Task: estimate the HSE result for Al3GaN4 in P-4m2.
Answer: computed smallest direct gap 4.609 eV
In the lab, Al3GaN4 (alloy, P63mc) shows a band gap of 5.2 eV (film, doped, 295 K, photoluminescence).

Q: What does mTASK give for InAl4N5 in R-3m (+0.8% (0001) biaxial strain)?
A: The computed smallest direct gap is 4.388 eV.
In the lab, Al0.8In0.2N (alloy, P63mc) shows a band gap of 4.44 eV (film, in the basal plane, 300 K, spectroscopic ellipsometry).

Task: estimate the HSEsol result for Ge2Si3 in R3m.
Answer: computed smallest direct gap 1.741 eV

Task: estimate the HSE result for LiVCoAl in F-43m (-2.4% (001) biaxial strain).
Answer: computed smallest direct gap 1.249 eV, energy relative to the unstrained cell 13.18 meV/atom and mean in-plane stress, positive in tension -7.827 GPa

Task: estimate the TPSSh result for LiRhS2 in R-3m.
Answer: computed smallest direct gap 1.910 eV

Task: estimate the DD-r2SCANH result for Rb2NaTa3O9 in P-3m1.
Answer: computed smallest direct gap 4.352 eV

Task: estimate the HSE06+D3(BJ) result for SbI3Br2Cl6 in P-1 (1.5 GPa).
Answer: computed smallest direct gap 2.091 eV

Q: What does GW (G0W0@r2SCAN) give for SrMg2Bi2 in I4/mmm (-2% (001) biaxial strain)?
A: The computed smallest direct gap is 0.933 eV.

Q: What does HSE give for aluminum niobate in P2/c (-2% (100) biaxial strain)?
A: The computed smallest direct gap is 4.954 eV.

Q: What does HSE give for ScSnIO6 in P312?
A: The computed smallest direct gap is 2.700 eV.

Task: estimate the HSE result for Sc4Si3GeO14 in Pm.
Answer: computed smallest direct gap 6.588 eV

Task: estimate the r2SCAN+D3(BJ)-ATM result for Zr2SiGeO8 in I-4m2 (+2% (110) biaxial strain).
Answer: computed smallest direct gap 5.314 eV